DFT results

r2SCAN gives intermetallic MnVCo₃Ni₃ (Amm2, #38) (remark: doubtful) a calculated Eg of 0.0 eV.
PET-OMat-S (machine-learned potential) gives Nb2Te9 (C2/c) (remark: doubtful: it includes the strain energy of another functional's geometry) a ΔEf of -0.3 eV per atom.
PET-MAD-S 1.6 (machine-learned potential) gives D019 Ti₃Sn (P6₃/mmc, #194) (+1.5% uniaxial strain along [0001], other dimensions held) an elastic strain energy of 2.333 meV atom⁻¹ and a uniaxial normal stress (compression negative) of 2.772 GPa.
r2SCAN gives intermetallic TaMoRuCo₅ (Pmm2, #25) a near-Fermi-level density of states (DOS, window half-width ≈ 0.2 eV) of 0.735 states/eV per atom.
PBEsol+DMFT gives intermetallic TiAgAl₃ (P3m1, #156) a largest paramagnetic-state d-shell local moment at long times of 0.284 Bohr magnetons, a largest equal-time local magnetic moment of any d shell of 1.712 Bohr magnetons and a mass enhancement factor of 1.173.
PBEsol predicts that NbRu4Al3 (Cmmm) has a wavenumber of the lowest-lying optical phonon at the Brillouin zone centre (negative if imaginary) of 139.4 cm-1.
PBEsol predicts that Si₃CoPt₄ (C2/m, #12) has a volume per atom of 14 Å³/atom.
PBEsol gives intermetallic Nb₃Co₄Al (P4/mmm, #123) a volume per atom of 13 Å³/atom.
rVV10 gives C₁₇H₂₂B₁₀ (P1̄, #2) (at 1.5 GPa) a lattice parameter b of 11.47 angstrom, a volumetric mass density of 1.368 g cm⁻³, a mean distance to the closest neighbouring atom of 1.169 angstrom, a distance from boron to the closest atom in its first coordination shell of 1.177 angstrom and a distance from B to its farthest first-shell neighbor of 1.189 angstrom. As measured, C17H22B10 (P-1) has a = 6.971, b = 11.76, c = 12.98 Å (single crystal, 293 K, single-crystal X-ray diffraction, on the paper's own axes).
MACE-MPA-0 (machine-learned potential) predicts that ZnGaAlS4 (I-4) (+2.4% biaxial strain in the (001) plane) has an elastic strain energy of 4.103 meV atom⁻¹ and an average in-plane stress (σxx + σyy)/2 (tensile > 0) of 1.238 GPa.
SevenNet-0 (machine-learned potential) gives intermetallic Sc₄HfTaCo₆ (I4/mmm, #139) a ΔEf of -0.4 eV per atom.
r2SCAN gives the vanadium tungsten boride VWB₂ (Amm2, #38) a ΔEf of -0.7 eV per atom.